fcc Pd by PET-OMat-S (machine-learned potential) => G_H 36.20 GPa, VRH-averaged elastic modulus E 101.0 GPa, stiffness matrix element C11 178.4 GPa, stiffness matrix element C12 149.6 GPa, stiffness matrix element C44 65.79 GPa; vs experiment: shear modulus 44.1 GPa (polycrystal, 293 K), Young's modulus 124 GPa (fcc), C11 227 GPa (single crystal), C12 173 GPa (single crystal, 298 K), C44 71.7 GPa (fcc, 298 K)
InScN2 [Cm] by r²SCAN => G_H 48.39 GPa, VRH-averaged elastic modulus E 130.3 GPa, Hill-averaged Poisson ratio 0.347, polycrystalline P-wave velocity 6.286 km/s, isotropic aggregate V_S 3.043 km/s
Ni3PtGe2Si2 [No. 6] by SevenNet-0 (machine-learned potential) => G_H 31.96 GPa, VRH-averaged elastic modulus E 89.36 GPa, Hill-averaged Poisson ratio 0.398, polycrystalline P-wave velocity 4.669 km/s, isotropic aggregate V_S 1.922 km/s, Debye temperature (elastic) 270.4 K
AlN [No. 216], lattice parameters set to GaN values by r²SCAN => G_H 124.6 GPa, VRH-averaged elastic modulus E 290.5 GPa, stiffness matrix element C11 247.0 GPa, stiffness matrix element C12 93.54 GPa, stiffness matrix element C44 172.5 GPa; vs experiment: unstrained AlN (P63mc): shear modulus 131 GPa (ceramic, average over several tests, plate impact tests); unstrained AlN (phase not stated): Young's modulus 300 GPa (ceramic, solid-phase sintered)
Sr2ScNbO6 [P4/mmm] by GGA-PBE => G_H 84.72 GPa, VRH-averaged elastic modulus E 213.5 GPa, stiffness matrix element C11 308.8 GPa, stiffness matrix element C12 77.69 GPa, stiffness matrix element C13 72.30 GPa
MoW2Ta [No. 12], ordering with C2/m symmetry, 67% of pairs unlike by EAM (force field) => G_H 122.6 GPa, VRH-averaged elastic modulus E 318.7 GPa, Γ-point frequency of the computational cell's topmost phonon branch 253.4 1/cm, E − E(C2/m order, 44% unlike pairs) 6.462 meV atom⁻¹, Hill-averaged Poisson ratio 0.300, polycrystalline P-wave velocity 5.104 km/s
BC8 Ge by Tersoff (force field) => G_H 37.67 GPa, VRH-averaged elastic modulus E 96.28 GPa, E − E(P63/mmc) 262.9 meV atom⁻¹; vs experiment: Ge (Fd-3m): shear modulus 55.3 GPa, Young's modulus 138 GPa
Zn2GaIn3O8 [R-3m] by MACE-MPA-0 (machine-learned potential) => G_H 59.02 GPa, VRH-averaged elastic modulus E 155.0 GPa, stiffness matrix element C11 222.0 GPa, stiffness matrix element C12 98.86 GPa, stiffness matrix element C13 91.42 GPa, stiffness matrix element C33 239.6 GPa
hexagonal CdSe by AM05 => G_H 15.20 GPa, VRH-averaged elastic modulus E 41.35 GPa, stiffness matrix element C11 71.73 GPa, stiffness matrix element C12 41.41 GPa, stiffness matrix element C13 34.73 GPa; vs experiment: shear modulus 15.3 GPa, Young's modulus 42 GPa, C11 74 GPa (single crystal, 298 K), C12 45.2 GPa, C13 39.4 GPa
AlInPSb [No. 156] by r²SCAN => G_H 32.15 GPa, VRH-averaged elastic modulus E 82.04 GPa, stiffness matrix element C11 107.6 GPa, stiffness matrix element C12 42.19 GPa, stiffness matrix element C13 29.52 GPa
AlIn7P8 [No. 111] by PET-OMat-S (machine-learned potential) => G_H 32.90 GPa, VRH-averaged elastic modulus E 83.72 GPa, stiffness matrix element C11 90.05 GPa, stiffness matrix element C12 46.88 GPa, stiffness matrix element C13 46.83 GPa, stiffness matrix element C33 90.20 GPa
AlBNP [No. 156] by GGA-PBEsol => G_H 114.7 GPa, VRH-averaged elastic modulus E 281.4 GPa, stiffness matrix element C11 369.5 GPa, stiffness matrix element C12 85.33 GPa, stiffness matrix element C13 60.30 GPa